Crystal & Space group & System & Method & Remark & Electron-phonon coupling constant λ & Electrons' mean free path at 300 K [nm] & measured \\
\hline
Ag3Al & Pmm2, #25 & at the lattice parameters of Ag3In & PBEsol & doubtful: the cells may differ in a second way, such as a distortion that only some of them made, so their differences needn't come from the stated change & 0.427 & 12.44 & - \\
MgZr3Zn2NiAl2 & Amm2 & - & PBEsol & doubtful & 0.357 & 4.222 & - \\
Mo2RhCu & Pmmm, #47 & at the lattice parameters of Mo2RhPt & PBEsol & - & 0.688 & 5.304 & - \\
TaNb3 & Cmcm, #63 & at the lattice parameters of TaW3 & r2SCAN & - & 1.163 & 3.018 & - \\
MgTiNi4 & F-43m & on the lattice of MgHfNi4 & r2SCAN & - & 0.189 & 5.406 & - \\
Al2Cu & C2/c, #15 & - & PBEsol & - & 0.392 & 12.79 & - \\
MgY2Ag & Fm-3m, #225 & - & r2SCAN & - & 0.573 & 3.146 & - \\
HfTaNb & Imma, #74 & at the lattice parameters of HfTaW & PBEsol & doubtful & 1.285 & 1.160 & unstrained HfTaNb (alloy, Im-3m): electron–phonon coupling constant = 0.868 (by McMillan's formula, McMillan formula) \\